Calculated properties

IrRu(100) surface (C2/m, No. 12), 17.5 Å thick film; PBEsol; calculated electronic band gap 0.00 eV
Na4SnS4 (P-421c), (001) surface, 3.5 Å film; PBE; mean nearest-neighbour (NN) spacing 2.586 Å; vertical distance between the film's topmost and bottommost nuclei 2.171 Å; minimum interatomic distance 2.467 Å
AlGeNa(100) surface (P4/nmm, No. 129), 8.4 Å thick film; MS2; electron affinity (EA) 3.21 eV
Al2CoCu (P4/mmm, No. 123); PET-OMat-S (machine-learned potential); compression modulus 140 GPa
Hf2CuAl3 (Cm), neutral Hf vacancy (site 2 of 2), 36-atom cell, from the pure elements; PBE (remark: doubtful: it includes the strain energy of another functional's geometry); ΔEf 2.66 eV
Zr5SiSb3 (P63/mcm), Sn substituting for Sb, 8.33% Sn; PBE; density of states within about 0.4 eV of the Fermi energy 0.432 states/eV per atom
alpha-scandium(10-10) surface, 5.7 Å thick film; PBEsol; γ_surf 1.25 J/m²
ordered Ge0.75Si0.25O2 (C2, No. 5), Al_Ge (site 2 of 2), 1 of 6 replaced; PBEsol; net spin magnetic moment per cell 1 Bohr magnetons; largest local magnetic moment (spin contribution) 0.166 Bohr magnetons
CHf2N (P-1, No. 2), Ta_Hf (next to 2 C and 4 N), 1 of 16 replaced; SevenNet-0 (machine-learned potential); substitutional energy 1.18 eV
zinc aluminate spinel (Fd-3m, No. 227); PBE+D3(BJ); calculated electronic band gap 4.31 eV
Ba2O6ScTa (Amm2, No. 38), Cl_O (next to 2 Ta), 1 of 18 replaced; SCAN (remark: doubtful); net spin magnetic moment per cell 0.333 Bohr magnetons; largest local magnetic moment (spin contribution) 0.095 Bohr magnetons
MoSeTe (Cm, No. 8), isolated sheet, 2-layer slab; HSE06@PBE (remark: doubtful); electron affinity (EA) 3.45 eV
ordered Na6ZnSe0.5S3.5 (P3m1, No. 156); r²SCAN; formation enthalpy -1.25 eV per atom
Ge2O15SnW3 (Cm, No. 8); SevenNet-l3i5 (machine-learned potential); compression modulus 150 GPa
ordered Ge0.625Si0.375 (P3m1, No. 156), Al_Ge (site 5 of 5), 1 of 20 replaced; PBE; substitutional energy 0.37 eV
CaMgTe2 (P3m1), (11-20) surface, 9.5 Å film; HSE06; calculated minimum direct band gap 3.347 eV
PtFeCoNi5 (Immm); PET-OMat-S (machine-learned potential); shear modulus (VRH average) 93.33 GPa; Young's modulus (Voigt–Reuss–Hill average) 241.6 GPa; highest Gamma-point phonon wavenumber of the calculated cell 283.4 1/cm; mixing enthalpy with respect to Fm-3m PtFeNi6 and Fm-3m PtFeCo6 1.433 meV atom⁻¹
CHfN2Ti2 (P3m1, No. 156), neutral C_i, 24 atoms per supercell, pure elements as reference; PET-OMat-S (machine-learned potential); ΔEf 5.12 eV
Se4SnZr (P2/m, No. 10), isolated sheet, 2-layer slab; LDA; energy of cleavage 0.23 J/m²
ordered W0.5Mo0.5STe (P-6m2, No. 187), Nb_Mo, 1 of 4 replaced; optB88-vdW; calculated maximum gap around the Fermi energy 0.279 eV; calculated HOMO-LUMO energy gap ΔEHL 0.000 eV
ordered In0.4Al0.6As(11-20) surface (R3m, No. 160), 8.3 Å thick film; PBEsol; γ_surf 0.64 J/m²
ordered Ge0.125Si0.875 (R3m, No. 160), neutral H_i, 32-atom simulation cell; LDA; largest displacement magnitude among host-lattice atoms 0.268 Å
B4CoCr2FeMo2 (P2/m, No. 10); SevenNet-l3i5 (machine-learned potential); formation enthalpy -0.41 eV per atom
Se2Te2VZr (Pm, No. 6), isolated sheet, 1 ML; PBE+D3(BJ) (remark: doubtful); work function 4.82 eV
Co5FeMn2 (I4/mmm, No. 139); MACE-MPA-0 (machine-learned potential); compression modulus 174 GPa
CdI2-type iridium ditelluride, Bi_Te, 1 of 18 replaced; rev-vdW-DF2; density of states within about 0.4 eV of the Fermi energy 0.448 states/eV per atom
C2PdRb2 (P-3m1, No. 164); HSE06; calculated electronic band gap 2.39 eV [measured: optical gap 2.77 eV (at the absorption edge's inflection point, at an unstated temperature, by diffuse reflectance, on a powder)]
ordered InTe0.5Se0.5 (Cm, No. 8), isolated sheet, 1 ML; r2SCAN+rVV10; calculated electronic band gap 1.80 eV
PtPdTe4 (P21/c), (001) surface, 10.0 Å film; PBE; work function 4.01 eV
BaBr6Th (Pmma, No. 51), La_Th, 1 of 4 replaced; MACE-MPA-0 (machine-learned potential) (remark: doubtful: it includes the strain energy of another functional's geometry); substitutional energy -0.01 eV
ordered Hf0.5Ti0.5O2 (P21/m, No. 11); SevenNet-l3i5 (machine-learned potential); V/N 11.8 Å³ per atom
MoNW (I41md, No. 109); r²SCAN; calculated electronic band gap 0.00 eV